CsKF2 in P4/mmm by PBE => cell volume per atom 24.7 Å3/atom
hcp Zn in P6_3/mmc, #194 by r²SCAN => electrical resistivity at 300 K 6.1 μΩ-cm; vs lab value: resistivity = 5.9 μΩ cm (298 K)
3C-SiC in F-43m by PET-OMAD-S (machine-learned potential) => bulk modulus K 213 GPa; vs lab value: bulk modulus = 220 GPa (β)
NbTaW2 in P4/mmm by PET-OMAD-S (machine-learned potential) => cell volume per atom 16.5 Å3/atom
ZB GaAs by r²SCAN => cell volume per atom 22.9 Å3/atom; vs lab value: volume = 22.59 Å³/atom (diffraction)
B3N2P in I-4m2, #119 by r²SCAN => theoretical energy band gap 1.64 eV
δ′-LiAl3 in Pm-3m by PET-OMAD-S (machine-learned potential) => bulk modulus K 60 GPa
CaPd2Si2 in I4/mmm, #139, at the lattice parameters of CaNi2Si2 by r²SCAN => density of states within about 0.2 eV of the Fermi energy 0.494 states/eV per atom, direction-averaged ω_p 4.956 eV, free-carrier plasma energy in the ab plane 4.632 eV, Drude plasma energy ħω_p along the c axis 5.547 eV, direction-averaged ρλ 11.66 10⁻¹⁶ Ω m², resistivity–mean free path product in the basal plane 12.17 10⁻¹⁶ Ω m²
NaZnAs in P4/nmm, #129, -1.5% isotropic strain within the (001) plane by WC => theoretical energy band gap 0.41 eV
rock-salt RbCl, pressurized to 0.5 GPa by PBE (remark: without LO-TO splitting) => highest optical phonon frequency at Γ 111 1/cm; vs lab value: RbCl (Fm-3m): highest zone-centre phonon = 118 cm⁻¹ (film, far-infrared transmission)
Na2HgO2 in I4/mmm, #139, -3% isotropic strain within the (001) plane by r²SCAN => cell volume per atom 14.4 Å3/atom; vs lab value: unstrained Na2HgO2 (I4/mmm): volume = 15.58 Å³/atom (diffraction)
Ir3Rh in Pm-3m, #221 by PET-OMAD-S (machine-learned potential) => ΔE_f -0.01 eV/atom
IrAgCu2 in P3m1, #156 by PBEsol => elastic constant C13 115.5 GPa, elastic constant C33 293.3 GPa, elastic constant C44 44.36 GPa, direction-averaged ω_p 6.813 eV, free-carrier plasma energy in the ab plane 7.335 eV, Drude plasma energy ħω_p along the c axis 5.626 eV
wurtzite InN in P63mc, -1.2% biaxial strain in the (0001) plane by GFN1-xTB (tight binding) => energy difference ΔE with respect to the unstrained lattice 2.096 meV/atom, mean in-plane stress σ_∥ (positive = tensile) -1.633 GPa
BGaP2 in P-4m2, #115 by PBE+D3(BJ) => electron effective mass 0.25 m₀
Al2BAs3 in I-4m2, #119 by PBEsol => lowest zone-center optical phonon frequency (negative if imaginary) 80.48 1/cm, lattice thermal conductivity at 300 K, averaged over x, y and z 38.69 W/m-K, κ_L perpendicular to c at 300 K 44.97 W/m-K, directionally averaged lattice thermal conductivity at 300 K without isotope scattering 39.06 W/m-K
AlBP2 in P3m1, +1.5% uniaxial strain along [1-100] by PBEsol => lattice parameter a 3.523 angstrom, cell length c 5.977 angstrom, ρ 2.602 g/cm3, mean nearest-neighbor separation 2.082 angstrom, smallest first-neighbour distance of boron 1.978 angstrom, maximum first-shell bond length around boron 2.133 angstrom
zinc-blende InP, -2% isotropic strain within the (110) plane by MACE-MPA-0 (machine-learned potential) => cell volume per atom 26.1 Å3/atom; vs lab value: unstrained InP (F-43m): volume = 25.41 Å³/atom (diffraction)
NiRu2Al in F-43m, #216 by PBEsol => ρ 9.316 g/cm3, mean nearest-neighbor separation 2.554 angstrom, lattice parameter a 5.898 angstrom, average distance from the Ru site to its 8 nearest neighbors 2.554 angstrom
sederholmite (NiSe) by TPSS => theoretical energy band gap 0.00 eV
NaInSe2 in R-3m, #166 by optB88-vdW => cell volume per atom 24.9 Å3/atom; vs lab value: volume = 23.79 Å³/atom (diffraction)
L10 AuCu in P4/mmm by PBE => cell volume per atom 14.9 Å3/atom; vs lab value: volume = 14.39 Å³/atom (diffraction)
Mg4H3F5 in Imm2 by PBEsol => cell volume per atom 10.7 Å3/atom
Rb3KI4 in Pm-3m, #221 by PBEsol => ρ 3.519 g/cm3, mean nearest-neighbor separation 3.618 angstrom, lattice parameter a 7.237 angstrom, mean separation ⟨d⟩ between potassium and its 6 closest neighbors 3.618 angstrom, mean separation ⟨d⟩ between rubidium and its 6 closest neighbors 3.618 angstrom